Calculated properties

We ran PBE on Ti5SnC6 in C2/m and found that its DOS within ~0.4 eV of EF is 0.214 states/eV per atom. We ran r2SCAN on Hf2N2S in P-3m1 and found that its bulk modulus is 182 GPa. When Cd3S2Te in P-3m1 is calculated with PBE (remark: without LO-TO splitting), the highest-frequency Γ mode without LO–TO splitting is 227 cm⁻¹. When PdNi3Si4 in Pm (under uniaxial strain of +2% in the [001] direction, other dimensions fixed) is calculated with PBEsol, the mean distance to the closest neighbouring atom is 2.311 Å, the minimum distance from Si to its nearest neighbors is 2.246 Å and the d_max from Si to its first coordination shell is 2.761 Å. When BeCdZnS3 in P3m1 is calculated with PBE, the E_form is -0.7 eV/atom. We ran LDA on Ca3GeS in Imma and found that its mean atomic volume is 27 Å3/atom. We ran PBE+D3(BJ) on NbMoSe2Te2 in P-6m2 (remark: doubtful: the cell is unstable against strain in DFT) and found that its elastic stiffness constant C11 is 57.51 GPa, its elastic stiffness constant C12 is 73.74 GPa, its elastic stiffness constant C13 is 24.59 GPa, its elastic stiffness constant C33 is 57.33 GPa and its elastic stiffness constant C44 is 22.24 GPa. When 14H-silicon carbide (uniaxial strain ∥ [1-100]: -1.6%) is calculated with EDIP (force field), the mean atomic volume is 10 Å3/atom. In the lab, unstrained SiC (P3m1) shows a volume of 10.35 Å³/atom (diffraction). We ran PBE+SOC on L10 PtZn in P4/mmm and found that its DOS within ~0.2 eV of EF is 0.231 states/eV per atom and its average vF is 10.59 10⁵ m/s. We ran PBE on a freestanding sheet of ordered VOCl0.5Br0.5 (in-plane εxx = εyy = +0.8%) (remark: doubtful) and found that its WF is 5.1 eV. We ran PBE on CSi11 in Cm and found that its avg. NN distance at the C site (4 neighbors) is 2.057 Å. We ran PBE on a freestanding sheet of BiSb3Se2Te4 (uniaxial strain of +0.8% in the sheet plane, transverse to the shortest primitive vector) and found that its E_strain is 0.404 meV atom⁻¹ and its 2D uniaxial stress σ (positive in tension) is 0.504 N/m.